Ba2Pb(BO3)2 in C2/m by HSE06 → theoretical direct band gap 4.09 eV
Pb3Bi2Se6 (lead bismuth selenide) in R-3m by HSE06 → theoretical VBM–CBM gap 0.9 eV
Y2AlSi3 (yttrium aluminum silicide) in P-6m2 by r2SCAN → net magnetization 0.0 Bohr magnetons per atom
CdSb2S3Br2 in P21/m by r²SCAN+D4 → electron effective mass for density of states calculations 0.93 m_e, minimum interband spacing to the next-higher band over near-edge electron states 0.43 eV, lightest principal electron mass 0.31 m_e, effective electron mass mn* in the direction of largest mass 27.38 m_e, energy separation to the next conduction band at the CBM 0.57 eV, density of states effective mass of holes mdh 1.45 m_e
CaMg2P2 (calcium magnesium phosphide) in P-3m1 by a calculation of effective masses (r²SCAN on HSE06's structure, without spin-orbit coupling) → average hole effective mass (r2SCAN) 0.52 m_e, electron effective mass for density of states calculations 1.61 m_e, lightest principal electron mass 0.31 m_e, effective electron mass mn* in the direction of largest mass 2.22 m_e, energy separation to the next conduction band at the CBM 2.21 eV, density of states effective mass of holes mdh 0.65 m_e
LuRh2Sn intermetallic in Fm-3m by r2SCAN → E_f -0.9 eV/atom
Cu3TiSe4 (copper titanium selenide) in P-43m by r2SCAN → average volume per atom 22 A^3/atom
Nb6AuAl intermetallic in Pm-3 by r2SCAN → average volume per atom 18 A^3/atom
ZrCuSiAs in P4/nmm by isotropic Eliashberg theory in PBEsol → superconducting critical temperature Tc from the isotropic Eliashberg equations 0.0 K
LiSrMoN3 (lithium strontium molybdenum nitride) in Pna21 by at 0 K, r²SCAN → largest linear electro-optic coefficient at constant strain 2.14 pm/V, largest n³r at constant strain 23.0 pm/V, maximum clamped electro-optic figure of merit n³r/ε (ε along the field) 2.20 pm/V
CsIBr2 in Cmcm by r²SCAN+rVV10 → E_f -1.1 eV/atom
BSeF in Amm2 by HSE06 → theoretical direct band gap 3.39 eV
BaSbO3 in Fm-3m by HSE06 → theoretical direct band gap 2.70 eV, theoretical band gap in the presence of spin-orbit coupling 1.45 eV; vs experiment: smallest direct gap 2.54 eV (breathing-distorted cubic perovskite, powder, 300 K, diffuse reflectance spectroscopy)
Cs4K2(O2)3 in Immm by r2SCAN → minimum direct band gap in r2SCAN (starting point of the model) 2.24 eV
KMoO2(AsO4) in Fddd by r²SCAN with independent particles and HSE06's gap, at long wavelengths → Δn(ω→0) in the IPA 0.125, long-wavelength refractive index (IPA) 1.82
Sm2O2Se in P-3m1 by HSE06 (remark: 4f levels left out) → theoretical direct band gap 3.53 eV
Mg2Pd2Sn intermetallic in R-3m by PBEsol → E_f -0.6 eV/atom
Y2CuGa3 intermetallic in P3m1 by PBEsol → ρ(300 K) 30 μΩ cm
Li3YBi2 intermetallic in P-3m1 by r²SCAN+rVV10 → average volume per atom 22 A^3/atom
HfAs (hafnium arsenide) in P63/mmc by PBEsol → ρ(300 K) 35 μΩ cm
Ba2BiNbO6 (barium bismuth niobium oxide) in R-3 by an optimally tuned hybrid with spin-orbit coupling → theoretical VBM–CBM gap 3.0 eV; vs experiment: Ba2BiNbO6 (double perovskite, R-3): band gap 2.8 eV (film, 300 K, UV-vis-NIR absorption)
Sr2Cu2I (strontium copper iodide) in P-6m2 by r2SCAN → average volume per atom 29 A^3/atom
NaSbS2 in Pc by HSE06 → net magnetization 0.0 Bohr magnetons per atom
NaMgAs (sodium magnesium arsenide) in Pnma by a calculation of effective masses (r²SCAN on HSE06's structure, without spin-orbit coupling) → direction-averaged hole mass 0.94 m_e, electron effective mass for density of states calculations 0.13 m_e, lightest principal electron mass 0.14 m_e, effective electron mass mn* in the direction of largest mass 0.14 m_e, energy separation to the next conduction band at the CBM 0.89 eV, density of states effective mass of holes mdh 1.76 m_e
NaAlBr4 (sodium aluminum bromide) in I41/a by r²SCAN, of the electrons alone, at long wavelengths → double refraction 0.016, real part of the refractive index 1.726
RbK3Nb3SbO12 in R-3m by at 0 K, the Pockels tensor → largest linear electro-optic coefficient at constant strain 0.00 pm/V, highest ratio of constant-strain n³r to relative permittivity along the field 0.00 pm/V, n³r^S in the optimum orientation 0.0 pm/V
defect chalcopyrite CdIn2Se4 by r²SCAN+rVV10 → average volume per atom 29 A^3/atom
Pb2SbI in R-3m by r²SCAN+rVV10 → E_f -0.3 eV/atom
Re3BeAlSi4 (rhenium beryllium aluminum silicide) in Cm by r2SCAN → average volume per atom 13 A^3/atom
NbSiAs in P4/nmm by PBEsol → phonon-limited resistivity along the most conductive direction at 300 K 35.07 μΩ cm, resistivity anisotropy ρ_max/ρ_min 1.38, phonon contribution to the electrical resistivity at 77 K (Ziman formula) 4.94 μΩ cm, phonon-limited TCR at 300 K 0.38 % per K, electron mean free time in the Drude model at 300 K 27.8 fs, PBEsol plasma energy 2.13 eV
NaLaO2 (sodium lanthanum oxide) in R-3m by r²SCAN+rVV10 (remark: without LO-TO splitting) → highest optical phonon frequency at Γ 427 cm⁻¹
Sb3Te2S in P-3m1 by r²SCAN+rVV10 → E_f -0.2 eV/atom